Simulation summary

Ca3SbN in Pm-3m, #221 by r2SCAN+rVV10 -> density 3.78 g/cm^3, energy relative to competing phases -136 meV/atom, cohesive energy of the solid 4.18 eV/atom
Ca4Bi2O9 in P-3c1, #165 by Boltzmann equation in r2SCAN -> fractional contribution of intermode tunnelling to κ_ph at T = 300 K from the phonon Boltzmann equation in r2SCAN 6.82 %, max/min LTC anisotropy at 300 K (DFT-r2SCAN + BTE) 1.16, lattice thermal conductivity along the least conductive direction at 300 K (BTE, r2SCAN) 5.23 W/m-K, average phonon broadening relative to mode frequency at 300 K from the BTE with the r2SCAN functional 1.82 %, average lattice thermal conductivity at 300 K (r2SCAN) 5.79 W/m-K
Cu2BS3 in Cmc2_1, #36 by r²SCAN -> calculated band-gap energy 0.00 eV
YSc3O6 in Ia-3, #206 by HSE06 -> calculated band-gap energy 5.42 eV
Cd2SeS in Pna21, temperature: 300 by Boltzmann equation in r2SCAN -> average lattice thermal conductivity at 300 K from the Boltzmann transport equation with r2SCAN 6.77 W/m-K, lattice thermal conductivity along the least conductive direction at 300 K (BTE, r2SCAN) 6.05 W/m-K, max/min LTC anisotropy at 300 K (DFT-r2SCAN + BTE) 1.21, average phonon broadening relative to mode frequency at 300 K from the BTE with the r2SCAN functional 2.23 %, fractional contribution of intermode tunnelling to κ_ph at T = 300 K from the phonon Boltzmann equation in r2SCAN 1.86 %
Mg2Zn3SeS4 in I-4m2, #119 by r²SCAN (remark: without LO-TO splitting) -> maximum zone-center phonon frequency (no LO-TO splitting) 401 cm⁻¹
Sc3MgIn in Cmcm, #63, (010)-oriented surface by r²SCAN -> surface energy per unit area 1.15 J/m²
BT2 in C2, #5 by HSE06 -> calculated band-gap energy 3.68 eV; vs measured: band gap = 3.4 eV (single crystal, optical absorption edge)
cubic perovskite BaNbO3 by PBEsol with the coupling to phonons -> linear specific heat coefficient 3.36 mJ/(mol K²)
LaMnSbO6 in P312, #149 by HSE06 -> calculated band-gap energy 4.34 eV
La3Bi2Se in Immm, #71, start: r²SCAN by G₀W₀@r2SCAN -> hot-electron lifetime at 2 eV (G0W0) 4.3 fs, electron inelastic mean free path λ at 2 eV in the G0W0 approximation 0.3 nm, G0W0 hole lifetime at 2 eV 8.4 fs, G0W0 hole inelastic mean free path at 2 eV 2.31 nm, electron inelastic mean free path λ at 5 eV in the G0W0 approximation 0.5 nm
TlTaTeO6 in P312 by r²SCAN -> net magnetic moment μ 0.00 μB/atom
Cr2B in I4/mcm by revTPSS -> mean atomic volume 9.2 Å³/atom; vs measured: volume = 9.67 Å³/atom (diffraction)
Li2TiGeO5 in P4/nmm, #129 by r2SCAN+U -> K_0 103 GPa
Zr3PbN in Cmcm, (131) surface by r²SCAN -> surface energy per unit area 1.51 J/m²
LuTiO3F in P2_1/c, #14, no spin by r²SCAN -> enthalpy of formation -3.74 eV/atom